Calculated properties

formula & space group & functional & result & experiment \\
\hline
natrotantite (Ta$_4$Na$_2$O$_{11}$) & - & HSE06 hybrid DFT & calculated minimum vertical gap between the valence and conduction bands 5.18 eV; calculated electronic band gap E$_g$ with SOC included 4.91 eV; calculated minimum direct band gap with spin-orbit coupling 5.13 eV & smallest direct gap = 4.5 eV (powder, UV-vis diffuse reflectance), band gap = 4.1 eV (powder, UV-vis diffuse reflectance) \\
AlTa$_8$ & I4/mmm & r2SCAN meta-GGA & theoretical density 15.3 g/cc & - \\
Au$_2$K$_6$Rb$_2$O & P$\bar{3}$1m & r2SCAN meta-GGA & NN K–O separation 2.61 Å; NN K–Au separation 3.43 Å; NN Rb–Au separation 4.19 Å & - \\
La3Al4Si2 & C2/m & r2SCAN meta-GGA & worst-axis ρ$_{0λ}$ 39.7 ×10⁻¹⁶ Ω m² & - \\
Ni3PtGa2 & Cmmm & r2SCAN meta-GGA & bulk modulus 197 GPa & - \\
Y$_4$GeAsS$_2$ & P2/m & r2SCAN meta-GGA & normalized first moment of the occupied As 4s projected density of states about E$_F$ -11.25 eV; electron occupation of the 4p subshell per arsenic atom 3.9; normalized first moment of the occupied As 4p projected density of states about E$_F$ -3.11 eV; electron occupation of the 3p subshell per sulfur atom 4.7; normalized first moment of the occupied S 3p projected density of states about E$_F$ -5.01 eV & - \\
NaTlSr2Br6 & R3 & r²SCAN+rVV10 shifted to the HSE06 gap & long-wavelength limit of the optical refractive index n$_∞$ 1.78; high-frequency dielectric constant 3.17; refractive index at 589 nm 1.82; Δn(λ → ∞) 0.021; birefringence Δn at 589 nm 0.023; constringence 27 & - \\
Ga$_4$Pt$_2$RhSr & R$\bar{3}$m & r2SCAN meta-GGA & free-carrier plasma frequency 4.69 eV; rms Fermi velocity ⟨v_F²⟩^(1/2) 5.68 ×10⁵ m/s; product of electrical resistivity ρ and carrier mean free path λ 14.9 ×10⁻¹⁶ Ω m²; lowest free-carrier plasma energy 2.39 eV; Drude plasma energy (maximum over directions) 5.49 eV; ρ × λ (best axis) 11.4 ×10⁻¹⁶ Ω m² & - \\
ordered Hf$_{0.5}$Zr$_{1.5}$Ge & Fmm2 & r2SCAN meta-GGA & Ge quadrupolar coupling constant C$_Q$ (absolute value) 63.3 MHz; highest Ge NQR frequency 10.6 MHz & - \\
TmRh4Ge2 & Pnma & r2SCAN meta-GGA & electron occupation of the 4p subshell per germanium atom 2.7; normalized first moment of the occupied Ge 4p projected density of states about E$_F$ -4.31 eV & - \\
ε-InNi & P6/mmm & r2SCAN meta-GGA & enthalpy of formation -0.22 eV atom⁻¹ & formation enthalpy = -47.3 kJ/mol (at 298 K) \\
GaV$_3$ & Fm$\bar{3}$m & r2SCAN meta-GGA & energy above the ground-state hull 0.0 meV per atom; cohesive energy per atom 4.49 eV atom⁻¹; theoretical density 6.62 g/cc & GaV3 (Pm-3n): density = 6.64 g/cm³ (x-ray lattice parameters) \\